Computed values

| compound | space group | functional | bulk modulus [GPa] | expt. |
|---|---|---|---|---|
| Cu2Au5 | I4/mmm | r2SCAN | 154 | - |
| Zr5Ru19P12 | P-62m | PBEsol | 258 | - |
| TiCuSn | P63mc | r2SCAN | 103 | - |
| LiMn2P5O16 | Pc | r2SCAN+U | 52 | - |
| C15 ZrMo2 | Fd-3m | r2SCAN | 196 | bulk modulus = 200.4 GPa (longitudinal and transverse sound velocities) |
| Mn2FeCr3O8 | R-3m | r2SCAN+U | 184 | - |
| MgZnSe2 | I-42d | r2SCAN | 57 | - |
| RbCaAs | P4/nmm | r2SCAN+rVV10 | 24 | - |
| TaMn2Al5 | I4/mmm | r2SCAN | 111 | - |
| CuGaSeS | I212121 | r2SCAN+rVV10 | 81 | - |
| Li2MgH4 | Pbam | r2SCAN | 37 | - |
| Cu2MgGeTe4 | I-42m | r2SCAN | 50 | - |
| CoSeS | P213 | r2SCAN | 105 | - |
| Na2BeCl4 (sodium tetrachloroberyllate) | Pnma | r2SCAN | 21 | - |
| Si2Te | Cmcm | r2SCAN+rVV10 | 38 | - |
| In2Te2S | Imm2 | r2SCAN+rVV10 | 25 | - |